Computed values

DFT-PBEsol run on hexagonal TiO2(11-20) surface (P6222), 9.5 Å thick finished: theoretical Eg (direct) = 3.033 eV [lab value: bulk TiO2 (anatase, I41/amd): smallest direct gap 3.5 eV]
r²SCAN+D3(BJ) run on monoclinic Ag2CO3(001) surface (P21/m), 4.9 Å thick finished: theoretical Eg (direct) = 2.220 eV
HSE06@PBE run on rhombohedral GeSi3(11-20) surface (R3m), 3.9 Å film with H-terminated surfaces finished: theoretical Eg (direct) = 2.838 eV
DFT (LDA) run on tetragonal TlCsClI(110) surface (P4mm), 14.1 Å thick finished: theoretical Eg (direct) = 2.883 eV
HSEsol run on Mg3ZnO4 (R-3m) finished: theoretical Eg (direct) = 5.131 eV
DFT-PBEsol run on tetragonal AlScN2(110) surface (P4/mmm), 6.4 Å thick finished: theoretical Eg (direct) = 1.275 eV
DFT (LDA) run on HfO2 (P42/nmc), (100) surface, 9.0 Å film finished: theoretical Eg (direct) = 3.292 eV [lab value: bulk HfO2 (monoclinic, P21/c): smallest direct gap 5.61 eV (powder, 300 K, diffuse reflectance)]
PBE0@PBE run on GeSiO4 (P21/c) finished: theoretical Eg (direct) = 5.730 eV
DFT (LDA) run on rhombohedral Al3BAs4(11-20) surface (R3m), 7.7 Å thick finished: theoretical Eg (direct) = 1.004 eV
DFT-PBEsol run on Al3P2As (I-4m2) finished: theoretical Eg (direct) = 1.769 eV
GLLB-SC run on monoclinic W2SSe3 (P2/m), two-dimensional structure, 1L finished: theoretical Eg (direct) = 2.299 eV
HSE06@PBE run on trigonal ZrAsBr (P3m1) finished: theoretical Eg (direct) = 2.320 eV
DFT-HSE06 run on orthorhombic GeSe finished: theoretical Eg (direct) = 1.429 eV [lab value: smallest direct gap 1.15 eV (single crystal, room-temperature absorption)]
DFT (LDA) run on In3GaTe2Se2 (C2), (100) surface, 4.1 Å film (remark: doubtful: the cells may differ in a second way, such as a distortion that only some of them made, so their differences needn't come from the stated change) finished: theoretical Eg (direct) = 1.565 eV
DFT-HSE06 run on BiSbTe3 (C2/m), sheet, 2 layers finished: theoretical Eg (direct) = 0.738 eV
HSE06@PBE run on trigonal ZnMgTe2(11-20) surface (P3m1), 4.4 Å thick finished: theoretical Eg (direct) = 3.606 eV